DFT results

At the PBEsol level, AlInN2 in P3m1, No. 156 (under uniaxial strain of +2.25% in the [1-100] direction) (remark: doubtful) shows a static ε_r of 11.2.
According to PBEsol, CdLi2P2Zn in R3m, No. 160 (under biaxial strain of +2% in the (0001) plane) (remark: doubtful) has a static ε_r of 18.6.
At the PBEsol level, MgO2Zn in R3m, No. 160 shows a static ε_r of 7.6.
According to PBEsol, GeIn2O7Si in Cm, No. 8 has a static ε_r of 11.0.
When unstrained LaCl3 (hexagonal, P63/m) is measured, the static permittivity is 8.02 (single crystal, in the basal plane, 82 K, IR reststrahlen reflection fit). At the PBE level, hexagonal lanthanum chloride (under biaxial strain of -1.6% in the (0001) plane) shows a static ε_r of 10.1.
At the PBE level, Mg4S2SeTe in P3m1 shows a static ε_r of 7.6.
Experiment gives unstrained MgO (Fm-3m) a static permittivity of 9.6 (298 K, dc). At the PBE level, h-BN-type magnesium oxide (-2.4% (11-20) biaxial strain, out-of-plane dimension fixed) shows a static ε_r of 6.5.
According to LDA, Ba2HfO6Pb in P4/mmm, No. 123 (remark: doubtful) has a static ε_r of 49.0.
At the PBEsol level, Ba2HfO6Zr in P4/mmm, No. 123 shows a static ε_r of 53.4.
At the PBE level, Zn2TeSe in P-4m2 (-0.5% biaxial strain in the (100) plane) (remark: doubtful) shows a static ε_r of 11.7.
Experimentally, SrS (Fm-3m) has a static permittivity of 9.4. According to LDA, rock-salt SrS in Fm-3m has a static ε_r of 11.2.
When LaAlO3 (R-3c) is measured, the static permittivity is 23.7 (rhombohedral, polycrystal, orientational average, capacitance). At the PBEsol level, rhombohedral lanthanum aluminate (remark: doubtful) shows a static ε_r of 26.7.
At the PBEsol level, Cd2MgTe3 in Imm2, No. 44 (remark: doubtful) shows a static ε_r of 10.2.
Experimentally, Sc2O3 (Ia-3) has a static permittivity of 14.5. According to PBEsol, scandium oxide in P6/mmm, No. 191 has a static ε_r of 13.5.
In experiments on unstrained GeO2 (P42/mnm), the static permittivity is 14.5 (single crystal, in the basal plane, infrared reflectance). According to PBE, rutile GeO2 in P42/mnm (+3% biaxial strain in the (001) plane, other dimensions held) (remark: doubtful) has a static ε_r of 22.6.
At the PBEsol level, lithium indium oxide in P4_12_12, No. 92 shows a static ε_r of 7.8.
When unstrained CaZrO3 (orthorhombic perovskite, Pnma) is measured, the static permittivity is 30. According to LDA, calcium zirconate in P3m1, No. 156 (under biaxial strain of +2% in the (0001) plane) has a static ε_r of 19.7.
According to PBE, HfO8TiZr2 in Cmmm, No. 65 (remark: doubtful) has a static ε_r of 120.6.
When Ti0.5Si0.5O2 (alloy) is measured, the static permittivity is 23 (sol-gel film calcined at 600 C, 0.5 kHz to 13 MHz, approximate). At the PBE level, titanium orthosilicate in Cmmm, No. 65 (under uniaxial strain of -0.75% in the [100] direction) (remark: doubtful) shows a static ε_r of 125.5.
According to PBE, half-Heusler HfNiSi (under an applied pressure of 4 GPa) (remark: doubtful) has a static ε_r of 23.9.
According to PBEsol, cubic boron arsenide has a static ε_r of 10.0.
As measured, unstrained La2O3 (P-3m1) has a static permittivity of 30 (approximate). At the PBE level, hexagonal lanthanum oxide (under uniaxial strain of -1% in the [0001] direction) shows a static ε_r of 29.5.
According to PBE, O4SiSn in Cmmm, No. 65 (+1.5% (001) biaxial strain, out-of-plane dimension fixed) has a static ε_r of 15.0.
According to PBEsol, Mg2O3Zn in I4/mmm, No. 139 (under biaxial strain of -0.75% in the (001) plane) has a static ε_r of 13.3.
According to PBE+D3(BJ), cubic mercuric fluoride (remark: doubtful) has a static ε_r of 12.3.
Experiment gives TiO2 (rutile, P42/mnm) a static permittivity of 96 (293 K, at 3 GHz). At the PBEsol level, titanium dioxide in Fd-3m, No. 227 shows a static ε_r of 7.1.
As measured, CaSO4 (Cmcm) has a static permittivity of 6.5 (anhydrite). According to PBEsol, anhydrite (calcium sulfate) has a static ε_r of 7.1.
According to PBEsol, Mg4GeSiO8 in F-43m has a static ε_r of 8.2.
Measurements on unstrained MgTe (β, wurtzite, P63mc) find a static permittivity of 6.1. According to PBE, wurtzite magnesium telluride (+3% (10-10) biaxial strain, out-of-plane dimension fixed) has a static ε_r of 8.5.
According to PBE, AlN2Sc in P4/mmm, No. 123 (under an applied pressure of 6 GPa) (remark: doubtful) has a static ε_r of 66.0.
According to r2SCAN, GeO6Pb2Zr in Amm2, No. 38 has a static ε_r of 49.0.
At the r2SCAN level, BiNaO6Zr2 in R3, No. 146 (under biaxial strain of +1% in the (10-10) plane) shows a static ε_r of 35.2.